| Formula | Space group | System | experiment | Functional | Remark | Result |
|---|---|---|---|---|---|---|
| platinum gold aluminum phosphide Pt10AuAlP2 | Pmmm | - | - | MACE-MPA-0 (machine-learned potential) | - | enthalpy of formation -0.41 eV/atom |
| TaNbCN | P3m1 | +0.75% uniaxial strain along [0001] | - | PBEsol | - | mean lateral strain ε_lat -0.326 % |
| B2 CoFe | - | -1% uniaxial strain along [110] | unstrained CoFe (Pm-3m): volume = 11.66 Å³/atom (diffraction) | RPBE | - | atomic volume 11.9 A^3/atom |
| ZrTiS4 | P-4m2 | - | - | rSCAN | - | calculated band gap Eg 0.47 eV |
| InGa2AlO6 | Cm | - | - | r²SCAN | - | atomic volume 11.0 A^3/atom |
| strontium zinc oxide SrZnO2 | Pnma | - | - | PBE | doubtful | direction-averaged hole mass mh (harmonic mean) 1.202 mₑ |
| intermetallic ErCr4Ga8 | I4/mmm | - | - | PBE | - | enthalpy of formation -0.15 eV/atom |
| PbS2O5 | P21/c | +3% biaxial strain in the (001) plane | - | PBEsol | - | maximum first-shell bond length around lead 3.309 Å; out-of-plane strain normal to (001) 0.223 % |